First-principles data

Cs (Im-3m) by DFT (LDA) -> mean atomic volume 95.6 Å3/atom; vs observed: volume = 111.66 Å³/atom (78 K, diffraction)
zirconium nitride (ZrN) (P63/mmc) by DFT (PBE) -> mean atomic volume 12.2 Å3/atom; vs observed: ZrN (Fm-3m): volume = 11.99 Å³/atom (diffraction)
2H-tin disulfide (P-3m1), 2D form, 3 layers thick by HSE06@PBE -> electron affinity (EA) 4.98 eV; vs observed: SnS2 (P-3m1): electron affinity = 4.2 eV
Hf2 S2 Se1 Te1, 2D form by DFT (PBEsol) -> a-axis length 3.688 Å, mean distance to the closest neighbouring atom 2.600 Å, geometric thickness (center to center of the outermost atoms) 3.285 Å, average distance from Se to its 3 nearest neighbors 2.658 Å, average distance from Te to its 3 nearest neighbors 2.882 Å
SiGe3C4, sheet by DFT (PBE) -> average in-plane Young's modulus of the sheet 145.9 N/m
C4 Cr3 Nb1(100) (C2/m), film thickness 4.8 Å by DFT (PBE) -> mean density of states in a window of roughly ±0.2 eV centred on E_F 0.615 states/eV per atom, spin polarization ratio near the Fermi energy 34.75 %, largest local magnetic moment (spin contribution) 1.342 μB
Bi1 Sb1 Se1 Te2 (C2/m), 2D form, 1 layer thick by PBE+D3 -> formation enthalpy -0.17 eV atom⁻¹
ordered Cd0.8Zn0.2Te (Cm), neutral Te vacancy (site 1 of 5), 30-atom supercell, elemental reference states by PET-OMAD-S (machine-learned potential) -> E_f 2.42 eV